First-principles data

- trigonal ordered Mg$_{0.5}$Zn$_{0.5}$O (P3m1), (1+1) SL: DFT-HSE06 calculated bandgap 3.51 eV; vs lab value: Mg0.5Zn0.5O (alloy, P63mc): band gap 4.5 eV (film)
- tetragonal RhSi$_{6}$Sr (P4/mmm): DFT-HSE06 calculated bandgap 0.00 eV
- tetragonal InNb$_{5}$ (P4/mmm), +3.6% equibiaxial strain in (001), other strain components zero: DFT-HSE06 calculated bandgap 0.00 eV
- rhombohedral BiBr$_{6}$CsIn$_{2}$ (R3): DFT-r2SCAN formation energy -1.14 eV per atom
- orthorhombic AlGa$_{5}$N$_{6}$ (Cmmm): DFT-r2SCAN electron effective mass 0.24 m_e
- triclinic GaInS$_{2}$Te$_{2}$Zn (P1): DFT-PBEsol electron effective mass 0.13 m_e
- Ca2La4Hf2ON (I4/mmm): DFT-PBEsol bulk elastic modulus 62 GPa
- YB (Cmcm): HSE03 volume 18.4 Å³/atom
- monoclinic La$_{2}$NiPtZn (Cm): optPBE-vdW electronic DOS in a window of about ±0.4 eV centered on the Fermi energy 0.817 states/eV per atom, mixing energy relative to La$_{2}$Ni$_{2}$Zn and La$_{2}$Pt$_{2}$Zn in the Immm structure -10.03 meV atom⁻¹
- rhombohedral PbS$_{2}$Se$_{3}$Zn$_{4}$ (R3m): r²SCAN+rVV10 harmonic average of the effective mass of holes over crystal directions 0.420 m_e
- trigonal BaGeHIn (P3m1), lattice fixed to that of SrInGeH: DFT-r2SCAN (remark: doubtful: two programs disagree under PBEsol; without LO-TO splitting) highest optical phonon frequency at Γ 1060 cm^-1
- BaLaAgS3 (Cmcm), +3% uniaxial strain along [001]: DFT-HSE06 a 4.234 Å, unit-cell edge length b 13.67 Å, c-axis length 11.12 Å, calculated density 4.956 g/cm3, average nearest-neighbour interatomic distance 2.703 Å, minimum distance from S to its nearest neighbors 2.534 Å
- ZrTiSe2Te2 (P3m1), +1% uniaxial strain along [11-20]: r²SCAN+rVV10 electronic DOS in a window of about ±0.2 eV centered on the Fermi energy 0.271 states/eV per atom
- GaAl2BN4 (I-4), at 8 GPa: DFT-r2SCAN (remark: without LO-TO splitting) highest optical phonon frequency at Γ 842 cm^-1
- cubic zinc (Zn) (Fm$\bar{3}$m): r²SCAN-L electronic DOS in a window of about ±0.4 eV centered on the Fermi energy 0.316 states/eV per atom
- SrEuCu2As2 (P-3m1): PET-OMat-S (machine-learned potential) single-crystal elastic constant C44 37.00 GPa, Poisson's ratio (Voigt–Reuss–Hill average) 0.210, v$_{L}$ (polycrystal) 4.210 km s⁻¹, S-wave velocity of the polycrystalline material 2.549 km s⁻¹, Debye characteristic temperature from elastic data 299.4 K